Calculated properties

DFT-r2SCAN predicts that Sc₆Sn₂B₃ [I4/mmm, No. 139] has a G of 36 GPa and a Young's modulus of elasticity of 95 GPa.
DFT-r2SCAN predicts that LaAg [Cmcm] has a crystallographic density Dx of 7.13 g/cc, an energy above the convex hull of competing phases of 10 meV per atom, an E_coh of 3.66 eV per atom and an electronic density of states at the Fermi level N(EF) of 0.90 per eV per atom.
HSEsol predicts that BaMgTe₂ [I4̄2d, No. 122] has a mean atomic volume of 36.0 Å³/atom.
r2SCANh predicts that NaLaVO4 [P4/nmm] has a max. atomic moment of 0.69 μ_B, a net magnetization of 0.00 T and an energy change from FM to the most stable non-FM ordering of -54 meV per magnetic atom.
DFT-r2SCAN gives Cs₂TaO₂N [Cmcm, No. 63] a magnetic moment per atom of 0.00 μB/atom.
DFT-r2SCAN predicts that ThNiBN [P4/nmm, No. 129] has a magnetic moment per atom of 0.00 μB/atom.
DFT-r2SCAN gives ScRhSi [Pnma, No. 62] a magnetic moment per atom of 0.00 μB/atom.
DFT-r2SCAN gives FeNiSi [P6₃/mmc, No. 194] a mean atomic volume of 11.2 Å³/atom.
DFT-r2SCAN gives BaCaPb [P6₃/mmc, No. 194] a magnetic moment per atom of 0.00 μB/atom.
r2SCAN+rVV10 predicts that LiLuTeSe [P3̄m1, No. 164] has a mean atomic volume of 24.5 Å³/atom.
DFT-r2SCAN gives VMn₂H₆ [Immm, No. 71] a magnetic moment per atom of 0.14 μB/atom.
r2SCAN+rVV10 predicts that CsRuNb2S3 [Pm] has a G of 18 GPa and a Young's modulus of elasticity of 47 GPa.
DFT-r2SCAN gives Gd₈C₈Br₃ [Pmm2, No. 25] a crystallographic density Dx of 6.89 g/cc, an E_coh of 5.89 eV per atom and an electronic density of states at the Fermi level N(EF) of 0.24 per eV per atom.
r2SCAN+U predicts that La₂NiFeO₆ [Pmma, No. 51] has a crystallographic density Dx of 6.87 g/cc and an electronic density of states at the Fermi level N(EF) of 0.113 per eV per atom.
DFT-PBE gives MnRuP [P6̄2m, No. 189] a max. atomic moment of 3.19 μ_B, a net magnetization of 0.00 T, an abs(P(EF)) of 0.0 % and an energy change from FM to the most stable non-FM ordering of -47 meV per magnetic atom.
DFT-r2SCAN predicts that Ti6Sn5 [P63/mmc] has a crystallographic density Dx of 6.90 g/cc, an energy above the convex hull of competing phases of -13 meV per atom, an E_coh of 4.43 eV per atom and an electronic density of states at the Fermi level N(EF) of 0.65 per eV per atom.
r2SCAN+D4 gives SCl₆ [I4̄, No. 82] a magnetic moment per atom of 0.00 μB/atom.
DFT-r2SCAN gives hexagonal Pd₂Si a crystallographic density Dx of 9.45 g/cc, an E_coh of 4.97 eV per atom and an electronic density of states at the Fermi level N(EF) of 0.194 per eV per atom. Experiment gives Pd2Si (P-62m) a density of 9.46 g/cm³ (hexagonal, large cell).
PBEsol+DMFT at 600 K predicts that NiTcO₃ [R3̄, No. 148] (double counting: following, kelvin: 600) has a relative DMFT spectral weight of the magnetic ions at the poorer gap edge (taken as 0 for no gap or a gap set by a wide band) of 53 %.
r2SCAN+rVV10 predicts that U₂Ir₅PdB₂ [P4/mmm, No. 123] has a formation enthalpy of -0.46 eV per atom.
DFT-r2SCAN predicts that CoFe₂O₄ [R3m, No. 160] has a mean atomic volume of 10.4 Å³/atom.
DFT-PBE predicts that Ca₂MnAsCl₃ [P4/mmm, No. 123] has a formation enthalpy of -1.53 eV per atom.
r2SCAN+rVV10 predicts that HfZrBr4 [P21/m] has a magnetic moment per atom of 0.00 μB/atom.
r2SCAN+U gives AgFe₂OF₅ [Amm2, No. 38] a formation enthalpy of -2.12 eV per atom.
DFT-HSE06 gives NbTeSCl2 [Cm] a theoretical Eg^dir of 1.60 eV.
DFT-r2SCAN predicts that LiGe [P4₂/mmc, No. 131] has a magnetic moment per atom of 0.00 μB/atom.
DFT-r2SCAN predicts that NbMnBe [Pnma, No. 62] has a mean atomic volume of 13.1 Å³/atom.
DFT-HSE06 gives cubic perovskite CsCaF₃ [Pm3̄m, No. 221] a formation enthalpy of -3.58 eV per atom.
DFT-r2SCAN predicts that Be₄CoS₅ [I4̄, No. 82] has a bulk elastic modulus of 93 GPa.
PBE+U gives manganosite (MnO) a formation enthalpy of -1.99 eV per atom. Experiment gives it a formation enthalpy of -385.2 kJ/mol (powder, tabulated thermochemical value).
DFT-PBE predicts that Na₃GdCl₆ [R3̄, No. 148] has a crystallographic density Dx of 2.60 g/cc, an energy above the convex hull of competing phases of -3 meV per atom and an E_coh of 3.59 eV per atom.
r2SCAN+rVV10 predicts that PbZnIn₂Se₄ [Cmc2₁, No. 36] has a theoretical E_gap of 0.71 eV.